Compound, Space group, Theory, Mean atomic volume [A^3/atom], expt.
ZnCl2, Ibam, HSE06+D3, 25.7, ZnCl2 (P21/c): volume 25.10 Å³/atom (diffraction)